Formula & Symmetry & Case & Method & Remark & Theoretical band gap [eV] & experimental value \\
\hline
platinum diselenide & P2$_{1}$/c, monoclinic & - & SCAN & - & 1.32 & PtSe2 (1T, P-3m1): band gap = 0.62 eV (film, bilayer, scanning tunneling spectroscopy) \\
calcium magnesium copper phosphide Ca$_{3}$Mg$_{2}$Cu$_{2}$P$_{4}$ & P-3m1, trigonal & - & PBE0 & - & 1.64 & - \\
Hf2 S5 Ta1 Te1 & P3m1, trigonal & - & r2SCAN+D3(BJ) & - & 0.00 & - \\
lanthanum magnesium silicide La$_{2}$Mg$_{5}$Si$_{3}$ & P4mm, tetragonal & - & BEEF-vdW & - & 0.00 & - \\
manganese zirconium oxide MnZrO$_{3}$ & R3c, rhombohedral & +1.5% (0001) biaxial strain & GGA-PBEsol & - & 1.80 & - \\
tetragonal zircon bismuth vanadate & - & under biaxial strain of +2.4% in the (001) plane, other dimensions fixed & PBE0 & - & 4.75 & - \\
indium telluride In$_{7}$Te$_{10}$ & R32, rhombohedral & - & GW (G0W0@r2SCAN) & - & 1.94 & - \\
In3BN2P2 & P3m1 & -3.6% biaxial strain in the (0001) plane & HSE06 hybrid DFT & - & 0.00 & - \\
Mg$_{4}$Ta$_{2}$Pd$_{3}$Ir$_{3}$ intermetallic & P4/mmm, tetragonal & - & HSE06 hybrid DFT & - & 0.00 & - \\
Br1 Ge1 P1 & P6$_{3}$mc, hexagonal & - & WC & - & 0.20 & - \\
ordered Hg$_{0.5}$Zn$_{0.5}$S$_{0.5}$Se$_{0.5}$ & P2/m, monoclinic & - & SOGGA11 & - & 0.00 & - \\
Ni$_{4}$CoAl$_{5}$ intermetallic & P4/mmm, tetragonal & with the lattice vectors of Ni$_{4}$AgAl$_{5}$ & HSE06 hybrid DFT & - & 0.00 & - \\
FeCu$_{7}$ intermetallic & I4/mmm, tetragonal & - & HSEsol & - & 0.00 & - \\
ordered Zr$_{0.75}$Ti$_{0.25}$O$_{2}$ & P-43m, cubic & 7.5 GPa & vdW-DF-cx & - & 3.53 & - \\
Fr2AsOF5 & I4mm & at 6 GPa & B3LYP & - & 5.31 & - \\
ordered Hg$_{0.375}$Zn$_{0.625}$S$_{0.75}$Se$_{0.25}$ & P3m1, trigonal & under biaxial strain of +1.6% in the (0001) plane, other dimensions fixed & optPBE-vdW & - & 0.00 & - \\
triuranium octoxide & Cmmm, orthorhombic & optimized from a Cmmm geometry & HSE12s & doubtful & 2.38 & U3O8 (Amm2): band gap = 1.89 eV (film, UV-vis spectroscopy) \\
lutetium vanadium fluoride LuVF$_{6}$ & Fm-3m, cubic & - & v2-sregTM & - & 0.00 & - \\
palladium phosphide Pd$_{5}$P & Cmme, orthorhombic & - & HSE06 hybrid DFT & - & 0.00 & - \\
ordered Cs$_{0.75}$Na$_{0.25}$S & Immm, orthorhombic & - & PBEsol+D3(BJ) & - & 1.04 & - \\
sodium gold chloride Na$_{5}$AuCl$_{4}$ & C2/m, monoclinic & - & r2SCAN meta-GGA & - & 3.19 & - \\
As1 N3 Zn2 & Cmc2$_{1}$, orthorhombic & - & vdW-DF-C09 & - & 1.66 & - \\
Fe3Sn & P63/mmc & +0.5% biaxial strain in the (10-10) plane & HSE06 hybrid DFT & - & 0.00 & - \\
Pb5 S3 Sn1 Te3 & P3m1, trigonal & -2.4% [0001] uniaxial strain & HSE06 hybrid DFT & - & 0.65 & - \\
Ga2Te5 & I4/m & +3% uniaxial strain along [100] & evGW0@r2SCAN & - & 1.87 & Ga2Te5 (I4/m): smallest direct gap = 1.36 eV (film, optical absorption corrected for scattering) \\
Mg2ZrPbO6 & R3 & - & r2SCAN meta-GGA & - & 2.77 & - \\
α-cristobalite SiO2 & P41212 & - & r2SCAN meta-GGA & - & 6.35 & SiO2 (phase not stated): band gap = 9.0 eV (300 K) \\
nickel zinc arsenide NiZnAs & P4/nmm, tetragonal & - & HSE06 hybrid DFT & - & 0.00 & - \\
Cs2K4I5Br & Amm2 & +5.4% shear strain between [001] and [010] & HSE06 hybrid DFT & - & 4.75 & - \\
Co2NiCu & P21/m & - & HSE06 hybrid DFT & - & 0.00 & - \\
As3 Ge1 Zn2 & Cm, monoclinic & - & MVS & - & 0.00 & - \\
Cs2ScCl5 & P4/mmm & - & GGA-PBEsol & - & 3.49 & - \\